First-principles data

Zn₂MgCa₂ (C2/c, No. 15)
functional: DFT (r2SCAN)
average volume per atom: 25.1 Å^3/atom

Sc3ZrSn2N2 (P3m1)
functional: DFT (r2SCAN)
average volume per atom: 17.0 Å^3/atom

CrHg₃O₂F₆ (C2/m, No. 12)
functional: r²SCAN+U+rVV10
average volume per atom: 15.0 Å^3/atom

NbKOCl₄ (C2, No. 5)
functional: r²SCAN+rVV10
average volume per atom: 23.6 Å^3/atom

AlIn₃Ag₆ (P2₁/m, No. 11)
functional: DFT (r2SCAN)
average volume per atom: 18.8 Å^3/atom

HoLiGe (P6̄2m, No. 189)
functional: DFT (r2SCAN)
average volume per atom: 20.0 Å^3/atom

Ga₉Pt₄La₁₁ (Cmmm, No. 65)
functional: DFT (r2SCAN)
average volume per atom: 25.3 Å^3/atom

Bi₂Sr₃Ba₃N₂ (P6₃/mmc, No. 194)
functional: r²SCAN+rVV10
average volume per atom: 30.7 Å^3/atom

Sr3Al11 (Immm)
functional: DFT (r2SCAN)
average volume per atom: 21.8 Å^3/atom

Ga₂ZnCuLi₄ (P4̄m2, No. 115)
functional: DFT (r2SCAN)
average volume per atom: 13.7 Å^3/atom

Heusler InAg₂Pr
functional: DFT (r2SCAN)
average volume per atom: 22.6 Å^3/atom
measured: volume 22.13 Å³/atom (diffraction)

Na₂K₃RbI₆ (C2/m, No. 12)
functional: r²SCAN+rVV10
average volume per atom: 40.5 Å^3/atom

RuFeTaSc (P4mm, No. 99)
functional: DFT (r2SCAN)
average volume per atom: 15.4 Å^3/atom

HfBaAs₂ (P6₃/mmc, No. 194)
functional: r²SCAN+rVV10
average volume per atom: 26.0 Å^3/atom

CrFeO₃ (R3̄, No. 148)
functional: r²SCAN+U
average volume per atom: 9.9 Å^3/atom

Ti3Zn2 (I4/mmm)
functional: DFT (r2SCAN)
average volume per atom: 15.8 Å^3/atom

PtPd₂Mg₅ (Pbam, No. 55)
functional: DFT (r2SCAN)
average volume per atom: 16.9 Å^3/atom

V8Al4CN3 (P-3m1)
functional: DFT (r2SCAN)
average volume per atom: 11.7 Å^3/atom

InHoBa₂S₅ (Cmc2₁, No. 36)
functional: r²SCAN+rVV10
average volume per atom: 26.4 Å^3/atom

Fe₂Tl₂O₇ (R3̄m, No. 166)
functional: r²SCAN+U
average volume per atom: 11.5 Å^3/atom

ScMgGe (Pnma)
functional: DFT (r2SCAN)
average volume per atom: 19.5 Å^3/atom

Ga₄Rh₅Mn (P4/mmm, No. 123)
functional: DFT (r2SCAN)
average volume per atom: 13.6 Å^3/atom

Bi₃Sn (Pmm2, No. 25)
functional: r²SCAN+rVV10
average volume per atom: 33.3 Å^3/atom

RuMnCuO₆ (C2/c, No. 15)
functional: r²SCAN+U
average volume per atom: 10.2 Å^3/atom